Simulation summary

RbPbIBr2 (space group P4/mbm) was studied in r²SCAN, where its r²SCAN energy gap without spin-orbit interaction equals 1.90 eV.

Within r²SCAN, AlCl4 (space group P-1) is found to have a r²SCAN energy gap without spin-orbit interaction of 3.27 eV.

Within r²SCAN, LaCeTaN4 (space group Cmcm) is found to have a r²SCAN energy gap without spin-orbit interaction of 0.55 eV.

Within r²SCAN, potassium yttrium carbonate (KY(CO3)2) (space group C2/c) is found to have a r²SCAN energy gap without spin-orbit interaction of 4.89 eV.

C10H11BrN4 (space group P-1) was studied in r²SCAN, where its r²SCAN energy gap without spin-orbit interaction equals 3.58 eV.

Within r²SCAN, beryllium aluminum silicate (Be3Al2Si6O18) (space group P6/mcc) is found to have a r²SCAN energy gap without spin-orbit interaction of 6.14 eV. In the lab, Be3Al2Si6O18 (P6/mcc) shows a band gap of 8.9 eV (single crystal, 300 K, estimate from VUV reflection and luminescence excitation spectra).

BiGa3(BO3)4 (space group R32) was studied in r²SCAN, where its r²SCAN energy gap without spin-orbit interaction equals 4.58 eV.

beta-palladium(II) chloride (space group R-3) was studied in r²SCAN, where its r²SCAN energy gap without spin-orbit interaction equals 1.32 eV.

Within r²SCAN, CeCd(PO4)2 (space group I-4m2) is found to have a r²SCAN energy gap without spin-orbit interaction of 1.76 eV.

K3TlCe2S6 (space group C2/m) was studied in r²SCAN, where its r²SCAN energy gap without spin-orbit interaction equals 0.45 eV.

Within r²SCAN, Pb2Al2Si2O9 (space group Pbcn) is found to have a r²SCAN energy gap without spin-orbit interaction of 3.14 eV.

Within r²SCAN, TlAgSr2Br6 (space group R3) is found to have a r²SCAN energy gap without spin-orbit interaction of 3.64 eV.